First-principles data

With r2SCAN+rVV10, we obtain for Sc4GeS2 [R-3m, rhombohedral] an energy of formation of -1.43 eV per atom.
Calculations on InTe [Fm-3m, cubic] with GGA-PBEsol yield an energy of formation of -0.28 eV per atom. In experiments on InTe (I4/mcm), the formation enthalpy is -71.2 kJ/mol (298.15 K, direct synthesis in a calorimetric bomb).
With r2SCAN meta-GGA, we obtain for SmRuGe [P4/nmm] an energy of formation of -0.75 eV per atom.
With r2SCAN meta-GGA, we obtain for ZrHf2N4 [Pnma, orthorhombic] an energy of formation of -1.84 eV per atom.
Calculations on In3PS3 [Cmc2_1, orthorhombic] with r2SCAN meta-GGA yield an energy of formation of -0.61 eV per atom.
Calculations on CuCl2 [P-1, triclinic] with r2SCAN+rVV10 yield an energy of formation of -0.73 eV per atom. As measured, CuCl2 (C2/m) has a formation enthalpy of -220.1 kJ/mol (298 K).
With HSE06 hybrid DFT, we obtain for Ti12Na2O25 [P1, triclinic] an energy of formation of -3.11 eV per atom.
Calculations on cubic HfO2 [Fm-3m] with r2SCAN meta-GGA yield an energy of formation of -3.72 eV per atom. Experiment gives HfO2 (P21/c) a formation enthalpy of -1145 kJ/mol (298 K, Barin thermochemical tables).